| Compound | Symmetry | System | Method | Remark | Result | experimental value |
|---|---|---|---|---|---|---|
| HfTaC$_2$ | #166 | - | rSCAN | - | density of states within about 0.2 eV of the Fermi level 0.274 states/eV per atom; mean Fermi velocity 7.800 10⁵ m/s | - |
| Nb$_2$Ti$_6$Si$_7$Ge | #47 | under 4 GPa pressure | DFT-r2SCAN | - | density of states within about 0.4 eV of the Fermi level 0.538 states/eV per atom | - |
| AgCu$_5$Cl$_6$ | #156 | - | DFT (LDA) | - | mean electron effective mass 0.20 electron masses | - |
| ZrTiO$_4$ | #65 | +3% axial strain along [001] at fixed cross-section | DFT-PBE | - | calculated smallest direct gap 2.196 eV | unstrained ZrTiO4 (alloy, Pbcn): band gap = 3.65 eV (diffuse reflectance at room temperature) |
| Ba$_3$Zr$_2$S$_7$ | #139 | - | DFT-PBE | doubtful: it includes the strain energy of another functional's geometry | formation energy -1.88 eV per atom | - |
| ReTeMoO$_9$ | #38 | - | DFT-PBE | - | calculated band gap 0.00 eV | - |
| CuBi | #166 | - | DFT-r2SCAN | - | formation energy 0.29 eV per atom | - |
| Hf$_3$ZrO$_8$ | #1 | shear strain of +4.5% between the [010] and [001] directions | DFT-r2SCAN | - | calculated smallest direct gap 4.511 eV | - |